| Formula | Space group | System | expt. | Theory | Remark | Result |
|---|---|---|---|---|---|---|
| CsRbHOCl | P1 | +1.5% biaxial strain in the (001) plane | - | HISS | - | computed direct gap Eg,dir 5.567 eV; E_strained − E_unstrained 1.383 meV/atom; mean in-plane stress (negative in compression) 0.512 GPa |
| MgSe | P4₂/mnm, tetragonal | strained +2.25% in shear between [001] and [110] | unstrained MgSe (zinc blende, F-43m): band gap 4.05 eV (300 K) | HSE06 hybrid DFT | - | computed direct gap Eg,dir 3.635 eV |
| ZrTi₂Ni₃Si₃ | P3m1, trigonal | - | - | rSCAN | - | computed direct gap Eg,dir 1.158 eV |
| B₃As₂Sb | P3m1, trigonal | - | - | GW (G0W0@r2SCAN) | - | computed direct gap Eg,dir 2.365 eV |
| Tl₂HgSiSe₄ | I4̄2m, tetragonal | - | - | r2SCAN+SOC | - | computed direct gap Eg,dir 0.355 eV |
| KAlSeTe | I2₁2₁2₁, orthorhombic | +1.2% axial strain in the [010] direction | - | DD-r2SCANH | - | computed direct gap Eg,dir 4.106 eV |
| InAlPAs | P3m1, trigonal | - | - | DFT (PBEsol) | - | computed direct gap Eg,dir 1.152 eV |
| F | Cmce, orthorhombic | - | - | rVV10 | doubtful: it relaxed to a cell whose proportions differ from the given one's by over 8% | computed direct gap Eg,dir 2.361 eV |
| SnH | R3̄m, rhombohedral | - | - | r2SCAN+D3(BJ) | doubtful: the gap is so narrow that the bands may be crossed or inverted | computed direct gap Eg,dir 0.181 eV |
| C₂F₄ | P2₁/c, monoclinic | at 2 GPa | - | HSE06+D3 | - | computed direct gap Eg,dir 6.735 eV |
| GaAsSiTe | P3m1, trigonal | - | - | HLE16 | - | computed direct gap Eg,dir 0.594 eV |
| CdGaAsS | R3m | - | - | evGW0@PBEsol | - | computed direct gap Eg,dir 1.414 eV |
| CdMg3S2Te2 | Pm | - | - | HSE06 hybrid DFT | - | computed direct gap Eg,dir 1.848 eV |
| BeZnGe2As4 | I-4 | -1% uniaxial strain along [110] | - | MN12-SX | - | computed direct gap Eg,dir 1.191 eV |
| Ga₂Te₅ | I4/m, tetragonal | strained +3.6% in shear between [001] and [110] | Ga2Te5 (I4/m): smallest direct gap 1.36 eV (film, optical absorption corrected for scattering) | HSE06 hybrid DFT | - | computed direct gap Eg,dir 1.704 eV |
| Na₆Ga₂As₃P | Cm, monoclinic | fixed Na₆Al₂As₃P cell | - | r2SCAN+D4 | - | computed direct gap Eg,dir 1.430 eV |